First-principles data

1. c-Si: HISS (remark: without LO-TO splitting) highest Γ-point phonon frequency 544 cm⁻¹ [lab value: highest zone-centre phonon = 521 cm⁻¹ (diamond, Raman scattering)]
2. Mo₂Cu [#139]: PBEsol frequency of the lowest Γ-point optical mode (negative values denote imaginary frequencies) 181.5 cm⁻¹, phonon-induced electrical resistivity parallel to the basal plane at 300 K 53.76 μΩ cm, ρ_ph(300 K) along c 44.71 μΩ cm, electron-phonon coupling constant λ 0.958, conduction-electron mean free path at 300 K 2.133 nm
3. MgZn₂O₃ [#139], under 3 GPa: r²SCAN orientation-averaged phonon thermal conductivity at 300 K 17.44 W/(m·K), κ_ph(300 K) perpendicular to the c axis 19.07 W/(m·K), average κ_L at 300 K (isotopically pure) 17.76 W/(m·K)
4. GaAl₂N₃ [#156]: GLLB-SC computed bandgap 4.83 eV [lab value: GaAl2N3 (alloy, P63mc): band gap = 4.87 eV (film, optical transmittance and reflectance)]
5. VMoIr6 [Fm-3m]: r²SCAN heat of formation -0.42 eV atom⁻¹
6. Ca₂V₂O₇ [#2], -1.5% uniaxial strain parallel to [010]: PET-OMat-S (machine-learned potential) strain energy 1.114 meV per atom, uniaxial normal stress (compression negative) -1.717 GPa
7. PdTe₂ [#58]: r²SCAN electron-phonon coupling constant λ 0.629, conduction-electron mean free path at 300 K 4.668 nm [lab value: PdTe2 (P-3m1): electron–phonon coupling constant = 0.59 (polycrystal, by McMillan's formula, McMillan formula with mu* = 0.13)]
8. Pt3Pd2 [P-3m1], on the lattice of Pt3Au2: PBEsol mean density of states in a window of roughly ±0.2 eV centred on E_F 1.960 states/eV per atom
9. MoRh₂Al [#123]: PBEsol (remark: doubtful: the average over energy may be far from the value at the Fermi level itself, and can even change the other way) mean density of states in a window of roughly ±0.2 eV centred on E_F 0.378 states/eV per atom, average electron speed at the Fermi level 5.257 10⁵ m/s
10. Sr₂BaCaMg₂P₂As₂ [#8]: r²SCAN+D3(BJ) mean atomic volume 27.5 Å³/atom
11. ZrMn2Ti3Nb3Au3 [Cmm2]: PET-OMat-S (machine-learned potential) transverse sound velocity v_t of the polycrystalline aggregate 2.009 km s⁻¹, Debye characteristic temperature from elastic data 261.0 K
12. In5PSb4 [R3m], -1.5% biaxial strain in the (0001) plane: MACE-MPA-0 (machine-learned potential) mean atomic volume 33.4 Å³/atom